Computed values

crystal	space group	case	method	volume [Å³/atom]	experimental value
ScAsS3	R3c	-	LDA	21.2	-
ordered Mn2Ga0.5Al0.5	Cmmm	(001) plane strained biaxially by -3.6%	r2SCAN	10.8	-
AlGaPBi	Cc	-	r2SCAN	25.5	-
Ga2SiS	I-42d	+1% uniaxial deformation along [100]	PET-OMat-S (machine-learned potential)	22.4	-
α-NaBH4	F-43m	-	SevenNet-0+D3(BJ) (machine-learned potential)	8.7	-
ZrSe3	P2_1/m	(001) plane strained biaxially by -3%	rVV10	23.7	unstrained ZrSe3 (P21/m): volume 23.89 Å³/atom (diffraction)
ordered Mg0.875Zn0.125	Fm-3m	-	PET-MAD-S 1.6 (machine-learned potential)	21.5	-
ordered MgS0.6Se0.2Te0.2	Imm2	pressurized to 1 GPa	PET-OMAD-S (machine-learned potential)	24.7	-